Ba2HfZrO6 (P4/mmm), -0.8% biaxial strain in the (001) plane / hybrid DFT (HSE06) / theoretical minimum vertical band gap 4.912 eV
RbLiCdO2 (C2/m), +3% biaxial strain in the (001) plane / hybrid DFT (HSE06) / theoretical minimum vertical band gap 2.588 eV
SiBr4 (I-42m), at 1 GPa / DD-RSH-CAM / theoretical minimum vertical band gap 7.285 eV
La2SH4 (R-3m) / DFT (r2SCAN) / theoretical minimum vertical band gap 2.424 eV
half-Heusler TiRhSb / DD-RSH-CAM / theoretical minimum vertical band gap 2.224 eV
Si2CN4 (Aea2), +2.4% uniaxial strain along [100], other dimensions held / hybrid DFT (HSE06) / theoretical minimum vertical band gap 5.906 eV / strain energy 4.761 meV per atom / σ (uniaxial, tension positive) 4.883 GPa
BaV2PdO8 (P-3), +2% (11-20) biaxial strain, out-of-plane dimension fixed / DFT-PBEsol / theoretical minimum vertical band gap 1.870 eV
YScCu2O2Te2 (P4mm), in the unit cell of YScCu2O2Se2 / DFT (LDA) / theoretical minimum vertical band gap 1.407 eV
Ta2O5 (Cmmm), under +3% shear between [001] and [100] / DFT-PBEsol / theoretical minimum vertical band gap 2.654 eV [experiment: unstrained Ta2O5 (Amm2): band gap 4.0 eV (powder, diffuse reflectance)]
RbSbO2 (C2/c) / hybrid DFT (HSE06) / theoretical minimum vertical band gap 3.300 eV
Mg4ZnO5 (I4/m) / DFT-PBEsol / theoretical minimum vertical band gap 3.843 eV
Cd2MgSeTe2 (C2) / DD-PBE0 / theoretical minimum vertical band gap 1.145 eV
LiO2Cl (Cmcm), 3 GPa / rVV10 / theoretical minimum vertical band gap 2.778 eV
Rb2BeO2 (I4/mmm) / hybrid DFT (HSE06) / theoretical minimum vertical band gap 4.103 eV
Zr3Sn2S5Se5 (P3m1) / B1WC / theoretical minimum vertical band gap 1.789 eV
LiYS2 (I-42d) / QSGW / theoretical minimum vertical band gap 5.457 eV
Sr2BaPbS4 (P2/m) / hybrid DFT (HSE06) / theoretical minimum vertical band gap 3.242 eV
Bi2O2Se (I4/mmm), -1.5% biaxial strain in the (110) plane / B1WC / theoretical minimum vertical band gap 2.343 eV / strain energy 5.392 meV per atom / half-trace of the in-plane stress tensor (compression negative) -3.065 GPa
FrTl2NbS4 (I-42m), -0.8% [110] uniaxial strain / DFT-PBEsol / theoretical minimum vertical band gap 2.372 eV
TlHfS2Cl (P2_1/m) / evGW@r2SCAN / theoretical minimum vertical band gap 3.025 eV
HgZnSe2 (Cm), at 4 GPa / GW (G0W0 from HSE06) / theoretical minimum vertical band gap 1.252 eV
ScAlN2 (P4/nmm) / DFT-PBEsol (remark: doubtful: the gap is so narrow that the bands may be crossed or inverted) / theoretical minimum vertical band gap 0.123 eV
Be2CuGaS4 (I-42m) / evGW0@PBEsol / theoretical minimum vertical band gap 3.539 eV
B4P3Sb (P3m1) / PBE0-1/3 / theoretical minimum vertical band gap 3.193 eV